First-principles data

BaLiScTe3 (P21/m) was studied in TASK, where its theoretical band gap equals 1.48 eV.
Be4FeSn (F-43m) was studied in B1WC, where its theoretical band gap equals 1.09 eV.
PtS2Cl6 (P-1) (at 1 GPa) was studied in rev-vdW-DF2, where its volume equals 23.4 Å³ per atom.
In experiments on unstrained MgSe (phase not stated), the refractive index is 2.44 (at 589 nm). Within HSE06, zincblende magnesium selenide (F-43m) ((001) biaxial strain, ε = -1.5%) is found to have an onset of strong absorption (10 per μm) of 4.870 eV, a reflectance at 589 nm of 13.07 %, a refractive index at 589 nm of 2.133, an extinction coefficient at 589 nm of 0.000, a refractive index at 193 nm of 2.984 and an extinction coefficient at 193 nm of 1.621.
Within mBJ, teepleite (BClH4Na2O4) is found to have a theoretical band gap of 8.16 eV.
As measured, BaTiO3 (R3m) has a volume of 12.84 Å³/atom (diffraction). Within r2SCAN, rhombohedral barium titanate is found to have a volume of 13.0 Å³ per atom.
Within PBEsol, Br7SrTa (P21/m) (remark: doubtful: the cells may differ in a second way, such as a distortion that only some of them made, so their differences needn't come from the stated change) is found to have a theoretical band gap of 1.26 eV.
HfNi3P4PdTi2 (Pm) (P = 2 GPa) was studied in r2SCAN, where its volume equals 14.0 Å³ per atom.
Within PET-OMat-S (machine-learned potential), ordered CrTa0.5Nb0.5C2 (R-3m) (R-3m atomic arrangement with 20% mixed pairs) is found to have a formation energy of -0.17 eV per atom.
ordered In0.25Al0.75As0.5P0.5 (P3m1) was studied in PET-MAD-S 1.6 (machine-learned potential), where its volume equals 23.0 Å³ per atom.
AgCa4Pd3Zn2 (C2) was studied in PET-OMat-S (machine-learned potential), where its formation energy equals -0.59 eV per atom.
Within PBEsol, 211 MAX phase vanadium aluminum carbide ((10-10) in-plane biaxial strain of +2.25%, no out-of-plane cell relaxation) is found to have a density of states within about 0.2 eV of the Fermi level of 0.592 states/eV per atom, an energy relative to the unstrained cell of 15.43 meV/atom and a mean in-plane stress, positive in tension of 9.153 GPa.
BiMnPd5 (P4/mmm) (uud state) was studied in PBEsol, where its net magnetic moment equals 0.20 μB per atom.
Within PBEsol, proustite (silver thioarsenite) is found to have a mean electron effective mass of 0.46 electron masses.
Within SOGGA, Pb7SnTe8 (Fm-3m) is found to have a formation energy of -0.34 eV per atom.
sodium aurate (NaAuO2) (C2/m) was studied in PBEsol, where its volume equals 13.4 Å³ per atom.